SrYCo4C4 (F222) was studied in MACE-MPA-0 (machine-learned potential), where its shear modulus (Hill average) equals 60.73 GPa and its Young's modulus (Hill average) equals 164.0 GPa.
SiGe (P63/mmc) was studied in PBE, where its mean Fermi velocity equals 11.74 10⁵ m/s.
orthorhombic KAg₂AuO₂ (Imm2) was studied in MACE-MPA-0 (machine-learned potential) (remark: doubtful: it relaxed to a cell whose proportions differ from the given one's by over 8%), where its lowest optical phonon at the zone centre (negative if imaginary) equals -76.82 cm⁻¹.
rhombohedral HgPSe₂ (R3̄m) was studied in PET-OMat-S (machine-learned potential), where its elastic constant C44 equals 8.88 GPa, its Poisson's ratio (Hill average) equals 0.391, its longitudinal speed of sound in a polycrystal equals 3.233 km/s, its transverse speed of sound in a polycrystal equals 1.367 km/s and its elastic Debye temperature equals 163.8 K.
FeCoO2 (P3m1) (+1.5% uniaxial strain along [0001]) was studied in vdW-DF-C09, where its density of states within about 0.4 eV of the Fermi level equals 1.088 states/eV per atom, its spin polarisation near the Fermi level equals -68.56 % and its largest spin moment on one atom equals 3.626 μB.
cubic V₆Ni₁₆As₇ (Fm3̄m) was studied in PBE, where its formation energy equals -0.23 eV/atom.
Within SevenNet-l3i5 (machine-learned potential), trigonal Pt₂TlS₃ (P3̄m1) (+1.5% equibiaxial strain in (0001)) is found to have an energy relative to the unstrained cell of 3.049 meV/atom and a mean in-plane stress, positive in tension of 1.391 GPa.
orthorhombic TiTa (Cmmm) (+3% biaxial (001) strain at constant perpendicular cell length) was studied in PBEsol, where its density of states within about 0.2 eV of the Fermi level equals 1.856 states/eV per atom, its mean Fermi velocity equals 3.403 10⁵ m/s, its energy relative to the unstrained cell equals 31.52 meV/atom and its mean in-plane stress, positive in tension equals 9.509 GPa.
Within PET-OMat-S+D3(BJ) (machine-learned potential), rhombohedral Y₂Sc₂InN₅ (R3m) (+1% equibiaxial strain in (0001)) is found to have an energy relative to the unstrained cell of 3.155 meV/atom and a mean in-plane stress, positive in tension of 3.880 GPa.
trigonal SnGeS₂Se₂ (P3m1) was studied in rVV10, where its lattice constant a equals 3.722 Å, its lattice constant c equals 11.83 Å, its density equals 4.838 g/cm³ and its mean distance to the nearest neighbour equals 2.617 Å.
rhombohedral zinc metastannate (R3c) (+1% equibiaxial strain in (0001)) was studied in LDA (remark: doubtful), where its mean electronic relative permittivity equals 5.357 and its long-wavelength refractive index (mean over directions) equals 2.315.
Within PBE, chalcopyrite magnesium silicon arsenide (I4̄2d) is found to have a calculated smallest direct gap of 1.256 eV. When it is measured, the optical gap is 1.83 eV (at an unstated temperature).